Cu6SeO5 (space group Cm); PBEsol; density of electronic states g(E) within roughly 0.4 eV on either side of the Fermi level 0.758 states/eV per atom
alpha-cristobalite silicon dioxide; r2SCAN+D3(BJ); theoretical smallest valence-to-conduction band gap at the same k-point 6.446 eV [measured: SiO2 (P42/mnm): optical gap = 8.75 eV (single crystal, 290 K, optical absorption threshold)]
Sc3AlGe (space group Pm-3m); LDA; formation energy from the elements -0.1 eV/atom
ordered Ga0.5Al0.5N (space group Cm); CHGNet 0.3.0 (machine-learned potential); volume per atom 11 A^3/atom
TiNbSi2 (space group Immm), -1.2% uniaxial strain along [010]; r²SCAN; theoretical VBM–CBM gap 0.0 eV
CoAuCu (space group P3m1), at 7.5 GPa; PBE; density of electronic states g(E) within roughly 0.2 eV on either side of the Fermi level 0.897 states/eV per atom; largest local spin magnetic moment μ_spin 1.815 Bohr magnetons
HfTiTe4 (space group P-4m2); revPBE+U (remark: doubtful); density of electronic states g(E) within roughly 0.2 eV on either side of the Fermi level 0.169 states/eV per atom
HfTiPtSe6 (space group P3m1); PBE (remark: doubtful: it includes the strain energy of another functional's geometry); formation energy from the elements -0.9 eV/atom
pyrochlore lutetium titanate (space group Fd-3m); MS2; electron effective mass m* 0.93 m0
In2GaAlO6 (space group R3), +0.5% biaxial strain in the (11-20) plane; PBEsol (remark: doubtful); hole eff. mass (directional harmonic avg.) 1.814 m0
tantala (Ta2O5) (space group Cmmm); PBE (remark: doubtful); electron effective mass m* 0.41 m0
VReSe4 (space group P-6m2); r²SCAN; density of electronic states g(E) within roughly 0.2 eV on either side of the Fermi level 0.558 states/eV per atom; spin polarization near the Fermi level 17.36 %; largest local spin magnetic moment μ_spin 0.912 Bohr magnetons